orthorhombic Ag2 Nb3 (space group Fmmm, No. 69)
functional: PET-OMat-S (machine-learned potential)
volume: 18.1 Å³/atom

AuIn3P2Se2 (space group P-4m2)
functional: r2SCAN
lowest optical phonon at the zone centre (negative if imaginary): -25.28 cm⁻¹

tetra-auricupride (AuCu), +2% uniaxial deformation along [110], cell otherwise fixed
functional: EAM (force field)
lowest optical phonon at the zone centre (negative if imaginary): 130.2 cm⁻¹

cubic Cd1 O4 Zn3 (space group P4̄3m, No. 215)
functional: mTASK
calculated band gap: 1.56 eV
lab value: Cd1 O4 Zn3 (alloy, P63mc): band gap 2.46 eV (film, near-band-edge luminescence)

YLaAl4 (space group F-43m), on the lattice of YScAl4
functional: HSE06
lowest optical phonon at the zone centre (negative if imaginary): 156.7 cm⁻¹

cubic Al1 Nb6 Pt1 (space group Pm3̄, No. 200)
functional: PBEsol
energy of formation: -0.32 eV/atom

hexagonal Ir3 Mo1 (space group P6₃/mmc, No. 194), +1.2% biaxial strain parallel to (112̄0)
functional: LDA
density of states within about 0.2 eV of the Fermi level: 0.619 states/eV per atom

rhombohedral C1 P1 Sc2 (space group R3̄m, No. 166)
functional: optB88-vdW
density of states within about 0.2 eV of the Fermi level: 0.316 states/eV per atom
mean Fermi velocity: 6.104 10⁵ m/s

rhombohedral Ba2 F1 N1 (space group R3̄m, No. 166)
functional: GW (G0W0 from PBE)
calculated smallest direct gap: 1.879 eV

tetragonal Ce1 O4 Sn1 (space group P4/nmm, No. 129), 2:2 superlattice
functional: mTASK
calculated band gap: 2.10 eV

orthorhombic Al4 Pd2 Zn1 (space group Cmmm, No. 65)
functional: rev-vdW-DF2
energy of formation: -0.47 eV/atom

KNaC2N2 (space group Pmc21)
functional: r2SCAN
mean distance from Na to its 4 nearest neighbours: 2.475 Å

tetragonal Mg2 Sn2 Sr1 (space group I4/mmm, No. 139)
functional: r2SCAN
energy of formation: -0.51 eV/atom

RuPSe (space group P21/c), at 6 GPa
functional: HSE06
volume: 15.5 Å³/atom

orthorhombic As1 Au1 Cs1 Rb1 (space group Ama2, No. 40)
functional: rSCAN
remark: doubtful: it includes the strain energy of another functional's geometry
energy of formation: -0.56 eV/atom

tetragonal C1 Hf2 Mo2 N3 (space group P4/mmm, No. 123)
functional: HSE06
remark: doubtful: it includes the strain energy of another functional's geometry
energy of formation: -0.82 eV/atom

GaB3N4 (space group P-43m)
functional: PBEsol
bulk modulus: 316 GPa

monoclinic Hf2 S6 Zr1 (space group Cm, No. 8), uniaxial [100] strain of -1%
functional: HSE06
calculated band gap: 1.83 eV

Ag2In2Se3S (space group C2)
functional: r2SCAN
mean distance from Se to its 4 nearest neighbours: 2.638 Å
mean distance from S to its 4 nearest neighbours: 2.514 Å

tetragonal Mg1 Se1 (space group P4₂/mnm, No. 136), +0.8% biaxial strain parallel to (100)
functional: r2SCAN
energy relative to the unstrained cell: 0.308 meV/atom
mean in-plane stress, positive in tension: 0.256 GPa

monoclinic C4 Mo1 Ti2 V1 (space group P2/m, No. 10)
functional: r2SCAN-L
remark: doubtful: it includes the strain energy of another functional's geometry
energy of formation: -0.68 eV/atom

trigonal F1 Ir1 S1 (space group P3m1, No. 156), pressure: 2 GPa
functional: PBEsol+D3(BJ)-ATM+SOC
volume: 14.2 Å³/atom

tetragonal La1 O8 V2 Y1 (space group I4̄m2, No. 119)
functional: PBEsol
volume: 14.0 Å³/atom

orthorhombic Al4 C1 O4 (space group Cmc2₁, No. 36), uniaxial [010] strain of -1%
functional: PBEsol
static permittivity: 6.3

fergusonite LuNbO4 (space group C2/c)
functional: SevenNet-l3i5 (machine-learned potential)
volume: 12.1 Å³/atom

Pd3PtAg2S6 (space group P-3m1), at 8 GPa
functional: PBEsol
remark: without LO-TO splitting
top optical phonon: 370 cm-1

cubic Ru1 Ta3 (space group Pm3̄n, No. 223)
functional: MACE-MPA-0 (machine-learned potential)
volume: 16.8 Å³/atom

tetragonal Be2 N2 Sr1 (space group I4/mcm, No. 140), lattice parameters set to BaBe₂N₂ values
functional: MN12-SX
calculated band gap: 1.95 eV

cubic F6 He2 Sr1 Ti1 (space group Fm3̄m, No. 225)
functional: SevenNet-l3i5 (machine-learned potential)
remark: without LO-TO splitting
top optical phonon: 596 cm-1

monoclinic Co1 Cu2 Pt1 (space group C2/m, No. 12)
functional: HSE06
net moment: 0.50 μB/atom

hexagonal Al1 Ge1 Ti1 (space group P6̄2m, No. 189), lattice parameters set to ScAlGe values
functional: LDA
net moment: 0.00 μB/atom

IrB (space group Pnma)
functional: WC
remark: doubtful: it includes the strain energy of another functional's geometry
energy of formation: -0.20 eV/atom